Simulation summary

| Formula | Space group | Case | observed | Method | Remark | Average volume per atom [Å³ per atom] |
|---|---|---|---|---|---|---|
| Co₁₂Ag₃Pd | P-6m2 | - | - | DFT-PBEsol | - | 11.9 |
| C2H6Cd | P21/c | at 1 GPa | C2H6Cd (P21/c) at ambient pressure: volume = 11.16 Å³/atom (150 K, diffraction) | r2SCAN+D3(BJ)-ATM | - | 9.3 |
| La₂Pd₃CuGa₄ | P-4m2 | -1.6% uniaxial strain along [100] | - | DFT (r2SCAN) | - | 19.3 |
| In₅SnSb₂AsTe | P1 | +3% biaxial strain in the (001) plane | - | DFT (r2SCAN) | - | 35.5 |
| IrCu₂Ni | I4/mmm | -1.6% biaxial strain in the (100) plane | - | PET-OMat-S (machine-learned potential) | - | 12.2 |
| stannous sulfide | P2₁/m | - | SnS (Pnma): volume = 24.54 Å³/atom (diffraction) | rev-vdW-DF2 | - | 24.3 |
| Ti6ZnSn | P4/mmm | +0.75% biaxial strain in the (001) plane | - | PET-MAD-S 1.6 (machine-learned potential) | - | 17.1 |
| InPbTe₂ | P4/mmm | - | - | DFT-PBEsol | - | 31.3 |
| Ba3Mn2FeO9 | P3m1 | -1.5% biaxial strain in the (0001) plane | - | DFT-PBEsol | - | 11.5 |
| Mg₂RhAl₃ | R-3m | at 10 GPa | - | HSE03 | - | 15.3 |
| Cs₄Ag₂AsBi | Amm2 | - | - | MACE-MPA-0+D3(BJ) (machine-learned potential) | - | 39.1 |
| GeSi7 | P-4m2 | - | - | vdW-DF-cx | - | 21.0 |
| 6H-ZnS | P63mc | +2% biaxial strain in the (10-10) plane | unstrained ZnS (10-layer polytype, P63mc): volume = 19.76 Å³/atom (diffraction) | Stillinger-Weber (force field) | - | 20.1 |
| Zr₂Pb | I4/mcm | - | - | DFT-PBEsol | - | 23.1 |
| Re₃Si | Pm-3n | - | - | hybrid DFT (HSE06) | - | 14.0 |
| CoPt₅ | P4/mmm | - | - | DFT-PBEsol | - | 14.3 |
| VSCl | C2/m | -1.6% uniaxial strain along [010] | - | rev-vdW-DF2 | - | 18.0 |
| DyAuPd4 | F-43m | - | - | HISS | doubtful: the cell isn't fully relaxed | 17.8 |
| lutetium(III) fluoride | Pm-3m | +1.2% uniaxial strain along [001] | - | MACE-MPA-0 (machine-learned potential) | - | 19.4 |
| Al2Cu | P-3m1 | - | Al2Cu (I4/mcm): volume = 14.96 Å³/atom (diffraction) | EAM (force field) | - | 15.2 |
| Zr4Ti4Ag3Au | I4mm | - | - | DFT-PBEsol | - | 18.5 |
| TaNbSe5 | Pm | - | - | DFT-PBEsol | - | 27.6 |
| ordered EuS₀.₅Te₀.₅ | P4/mmm | +3% uniaxial strain along [100] | - | DFT-PBEsol | - | 28.6 |
| CBrN | Pmmn | - | - | HSE06+D3 | - | 23.9 |
| Al2SSe2 | I41md | -3.6% uniaxial strain along [110] | - | SevenNet-0 (machine-learned potential) | - | 27.7 |
| Tl₂FeSe₂ | Ibam | - | - | HISS | not the ground state | 29.1 |
| LaMg₅ | F-43m | - | - | r2SCAN+SOC | - | 26.1 |
| lithium gallium disulfide | P-4m2 | - | LiGaS2 (Pna21): volume = 20.01 Å³/atom (diffraction) | PET-OMat-S (machine-learned potential) | - | 20.2 |
| lead monoselenide | Pm-3m | - | PbSe (Fm-3m): volume = 28.45 Å³/atom (120 K, diffraction) | SCAN | - | 26.3 |
| BaPb₂ | Pnma | - | - | DFT (r2SCAN) | - | 38.8 |
| ScTi₂As | Cmcm | - | - | DFT-PBEsol | - | 17.4 |
| CsMnOsO₆ | P-31m | - | - | DFT (r2SCAN) | - | 16.7 |